DFT results

Ti₅Se₄ (space group #87); r2SCAN; C33: 167.8 GPa; C44: 62.18 GPa; νH: 0.286; isotropic aggregate VP: 5.163 km/s; polycrystalline transverse sound velocity: 2.826 km/s; Debye temperature from elastic constants: 356.7 K
NiCo₂Ir₂ZnGa₂ (space group #99); MACE-MPA-0 (machine-learned potential); lowest zone-center optical phonon frequency (negative if imaginary): 51.12 1/cm
VS (space group Pnma); r2SCAN; volume: 13.5 A^3/atom; vs expt.: volume 14.11 Å³/atom (diffraction)
ZrTaMo₂S₈ (space group #25), (010) in-plane biaxial strain of -1%; HSE06; theoretical electronic band gap: 0.00 eV
Zr₄Pt₇Ge₆ (space group #229); PET-OMat-S (machine-learned potential); lowest zone-center optical phonon frequency (negative if imaginary): -86.97 1/cm
Li₄CdN₂ (space group #12); LDA; volume: 10.6 A^3/atom
AgLi₈ (space group #139); PET-OMat-S (machine-learned potential); bulk modulus B0: 17 GPa
Ba₂MgSeO₆ (space group #225); r2SCAN; energy at which optical absorption first reaches 10 per micrometre: 6.315 eV; R(589 nm): 13.66 %; RI at 589 nm: 2.163; imaginary refractive index (589 nm): 0.126; RI at 193 nm: 2.582; imaginary refractive index (193 nm): 0.272
ZrTiO4 (space group Pmmm), +2.4% uniaxial strain along [010]; r2SCAN; volume: 11.9 A^3/atom
C₁₈H₁₂ (space group #15), at a pressure of 1.5 GPa; SCAN+rVV10; electron effective mass m*: 1.09 m_e
HgZn₃S₂Se₂ (space group #160); LMBJ; directionally averaged hole effective mass (harmonic mean): 0.510 m_e
BaCu₄Se₃ (space group #63); HSE06; theoretical min. direct gap: 0.935 eV